1. AuV4SiC2 in P-6m2, No. 187: r²SCAN+SOC near-Fermi-level density of states (DOS, window half-width ≈ 0.4 eV) 0.672 states/eV per atom
2. D022 vanadium trialuminide, Re_{V} center, substituted fraction x = 1/9: GGA-PBEsol near-Fermi-level density of states (DOS, window half-width ≈ 0.4 eV) 0.383 states/eV per atom
3. Sr4Pt3Ga in Pmm2, neutral Ga-on-Pt antisite (next to 2 Ga), 32-atom cell: TASK near-Fermi-level density of states (DOS, window half-width ≈ 0.4 eV) 0.345 states/eV per atom
4. Au-Ag-In compound AuAg2In in I4/mmm, No. 139: MS0 near-Fermi-level density of states (DOS, window half-width ≈ 0.4 eV) 0.286 states/eV per atom
5. lanthanum palladium selenide LaPd4Se2 in P4_2/mnm, No. 136, Cl_{Se} center, substituted fraction x = 1/8: TM near-Fermi-level density of states (DOS, window half-width ≈ 0.4 eV) 0.407 states/eV per atom
6. strontium iron oxide Sr4Fe4O11 in Cmmm, No. 65: mBEEF (remark: not the ground state) near-Fermi-level density of states (DOS, window half-width ≈ 0.4 eV) 0.190 states/eV per atom, near-EF spin polarization -42.71 %, largest atomic spin magnetic moment 3.873 μB [experiment: ordered moment = 3.55 μB (orthorhombic oxygen-vacancy-ordered perovskite, powder, for Fe, neutron diffraction)]
7. uranium tungsten nitride UWN4 in P4/mmm, No. 123: OFR2 near-Fermi-level density of states (DOS, window half-width ≈ 0.4 eV) 0.402 states/eV per atom
8. Sc-Pd-Ni-Zn compound Sc4Pd2NiZn in R-3m, No. 166, Cd_{Zn} center, substituted fraction x = 1/4: GGA-PBEsol near-Fermi-level density of states (DOS, window half-width ≈ 0.4 eV) 0.747 states/eV per atom
9. gold tin antimonide AuSnSb in P2_13, No. 198, Se_{Sb} center, substituted fraction x = 1/8: DFT-LDA near-Fermi-level density of states (DOS, window half-width ≈ 0.4 eV) 0.401 states/eV per atom
10. Sc-Ir-Co-Ga compound ScIrCoGa in F-43m, No. 216, La_{Sc} center, substituted fraction x = 1/8: GGA-PBEsol near-Fermi-level density of states (DOS, window half-width ≈ 0.4 eV) 0.400 states/eV per atom
11. calcium copper oxide CaCu3O4 in Cmmm, No. 65, Sc_{Ca} center, substituted fraction x = 1/4: r²SCAN near-Fermi-level density of states (DOS, window half-width ≈ 0.4 eV) 0.156 states/eV per atom, near-EF spin polarization -26.55 %, total spin moment ms of the cell 3.749 μB, largest atomic spin magnetic moment 0.507 μB
12. γ-titanium aluminide, Fe_{Al} center, 25% Fe-doped: r²SCAN (remark: doubtful: the cells may be in different spin or electronic states, so their differences needn't come from the stated change) near-Fermi-level density of states (DOS, window half-width ≈ 0.4 eV) 0.704 states/eV per atom
13. vanadium tin germanide V12SnGe3 in Pmmm, No. 47, Al_{Ge} center (site 2 of 2), substituted fraction x = 1/6: r²SCAN+D3(BJ) near-Fermi-level density of states (DOS, window half-width ≈ 0.4 eV) 1.163 states/eV per atom
14. RuB2 in Pmmn: r²SCAN near-Fermi-level density of states (DOS, window half-width ≈ 0.4 eV) 0.229 states/eV per atom
15. tantalum niobium carbide Ta4Nb2C5 in C2/m, No. 12, Cl_{C} center (site 3 of 3), 6.67% Cl-doped: r²SCAN+SOC near-Fermi-level density of states (DOS, window half-width ≈ 0.4 eV) 0.324 states/eV per atom
16. manganese silicide Mn5Si in P-62m, No. 189: HSE12s near-Fermi-level density of states (DOS, window half-width ≈ 0.4 eV) 0.559 states/eV per atom
17. Nb in Im-3m, Fe substituting for Nb, 1 in 32: optPBE-vdW near-Fermi-level density of states (DOS, window half-width ≈ 0.4 eV) 1.367 states/eV per atom
18. hafnium tantalum molybdenum carbide Hf2Ta3Mo3C8 in P1, No. 1, neutral Va_{Ta} center (site 3 of 3), supercell size: 32 atoms: DFT-LDA (remark: doubtful: the cells may differ in a second way, such as a distortion that only some of them made, so their differences needn't come from the stated change) near-Fermi-level density of states (DOS, window half-width ≈ 0.4 eV) 0.276 states/eV per atom
19. Hf2CN in R3m, No. 160, neutral N_{C} center, supercell size: 28 atoms: optB86b-vdW near-Fermi-level density of states (DOS, window half-width ≈ 0.4 eV) 0.324 states/eV per atom
20. CaPt3Al2 in P6/mmm: GGA-PBEsol near-Fermi-level density of states (DOS, window half-width ≈ 0.4 eV) 0.298 states/eV per atom
21. Ni6CuIn5 in P-6m2, Co substituting for Ni, 1 in 18: GGA-PBEsol near-Fermi-level density of states (DOS, window half-width ≈ 0.4 eV) 0.644 states/eV per atom
22. Ti-Ni-Cu compound Ti4NiCu in P4/mmm, No. 123, Co_{Ni} center, substituted fraction x = 1/4: HSE near-Fermi-level density of states (DOS, window half-width ≈ 0.4 eV) 0.485 states/eV per atom
23. Ca-Pt-Pd-Al compound Ca2PtPd3Al4 in P-4m2, No. 115, neutral Pt_{Pd} center (5-fold site), supercell size: 30 atoms: GGA-PBEsol near-Fermi-level density of states (DOS, window half-width ≈ 0.4 eV) 0.494 states/eV per atom
24. Mo2V2S5Te3 in P3m1: r²SCAN+rVV10 near-Fermi-level density of states (DOS, window half-width ≈ 0.4 eV) 0.313 states/eV per atom, near-EF spin polarization -3.35 %, largest atomic spin magnetic moment 1.143 μB
25. MnGaAl in Amm2: HSE near-Fermi-level density of states (DOS, window half-width ≈ 0.4 eV) 0.345 states/eV per atom, near-EF spin polarization -21.04 %, largest atomic spin magnetic moment 3.774 μB
26. Rh-Al compound Rh7Al in Fm-3m, No. 225, neutral Va_{Al} center, supercell size: 32 atoms: r²SCAN near-Fermi-level density of states (DOS, window half-width ≈ 0.4 eV) 1.011 states/eV per atom
27. hafnium nickel silicide Hf2NiSi2 in C2/m, No. 12: GGA-PBEsol (remark: doubtful: the average over energy may be far from the value at the Fermi level itself, and can even change the other way) near-Fermi-level density of states (DOS, window half-width ≈ 0.4 eV) 0.492 states/eV per atom
28. Ti-Au-Sn compound TiAu2Sn in P4/mmm, No. 123, neutral Va_{Sn} center, supercell size: 32 atoms: rev-vdW-DF2 near-Fermi-level density of states (DOS, window half-width ≈ 0.4 eV) 0.852 states/eV per atom
29. V-Pd compound V2Pd in P4/nmm, No. 129: r²SCAN+rVV10 near-Fermi-level density of states (DOS, window half-width ≈ 0.4 eV) 0.896 states/eV per atom
30. SnSTe in C2, No. 5, neutral H_{i} center, supercell size: 24 atoms: HSE near-Fermi-level density of states (DOS, window half-width ≈ 0.4 eV) 0.147 states/eV per atom
31. Sc-Ag-Al compound ScAg3Al2 in P6_3/mmc, No. 194, neutral Al_{Sc} center, supercell size: 36 atoms: OFR2 near-Fermi-level density of states (DOS, window half-width ≈ 0.4 eV) 0.425 states/eV per atom
32. RhPdO2 in R-3m: WC near-Fermi-level density of states (DOS, window half-width ≈ 0.4 eV) 0.300 states/eV per atom